Calculated properties

Au₄H₄SeS₃ (space group Cm), -1.6% biaxial strain parallel to (100) by r2SCAN+D3(BJ)-ATM => volume 19 Å³ per atom
CaNi₄O₈ (space group R3̄m), uniaxial strain ε = -1.5% along [0001] by PET-OMat-S (machine-learned potential) => volume 12 Å³ per atom
Rb₂NbSeBr₃Cl₂ (space group Fmm2) by r²SCAN => volume 32 Å³ per atom
Mg2PtAg (space group Cmmm) by PET-MAD-S 1.6 (machine-learned potential) => volume 17 Å³ per atom
SrPdO3 (space group C2/m), +1% biaxial strain in the (010) plane by LDA => volume 13 Å³ per atom
Nb₄TiMo (space group P3̄m1) by MACE-MPA-0 (machine-learned potential) => volume 18 Å³ per atom
LuInV₂O₈ (space group I4̄m2) by r2SCAN+rVV10 => volume 12 Å³ per atom
Na₂CdSnS₄ (space group I4̄) by SCAN+rVV10 => volume 26 Å³ per atom
Mn₂FeNi (space group Pmm2), 2 GPa by LDA => volume 10 Å³ per atom
BaCaBiH (space group P6̄m2) by LDA => volume 27 Å³ per atom
RbMgH₂F (space group P4/mmm), uniaxial strain ε = +0.75% along [110] by r2SCAN+D4+SOC => volume 14 Å³ per atom
HgAsP (space group R3m) by r2SCAN-L => volume 27 Å³ per atom
MgS2 (space group Pa-3) by MACE-MPA-0+D3(BJ) (machine-learned potential) => volume 19 Å³ per atom
Mg3Co2Ga (space group P4/mmm) by HSE03 (remark: doubtful: it relaxed to a cell whose proportions differ from the given one's by over 8%) => volume 17 Å³ per atom
SrTlGaP₂ (space group C2/m) by SOGGA11 => volume 26 Å³ per atom
BiNO₂F₆ (space group Cmmm), 6 GPa by rVV10 (remark: doubtful: it relaxed to a cell whose proportions differ from the given one's by over 8%) => volume 12 Å³ per atom
PdCu (space group R3̄m) by r²SCAN => volume 13 Å³ per atom; vs lab value: PdCu (Pm-3m): volume = 13.34 Å³/atom (diffraction)
Cs₂Hg₂Br₂I₃Cl (space group Pm) by r²SCAN => volume 45 Å³ per atom
YScInN₃ (space group P2/m) by r²SCAN => volume 13 Å³ per atom
CuGaC₄P₂N₂ (space group Cmm2) by PBEsol => volume 24 Å³ per atom
Zr3Ge (space group Pm-3m) by mBEEF => volume 20 Å³ per atom
rock-salt GaN (space group Fm-3m), -1% uniaxial strain along [001] by BEEF-vdW => volume 10 Å³ per atom; vs lab value: unstrained GaN (P63mc): volume = 11.52 Å³/atom (diffraction)
SnSe2 (space group I4/mcm) by SevenNet-l3i5 (machine-learned potential) => volume 27 Å³ per atom; vs lab value: SnSe2 (P-3m1): volume = 25.74 Å³/atom (diffraction)
LuWN₃ (space group P2₁/m) by r²SCAN => volume 15 Å³ per atom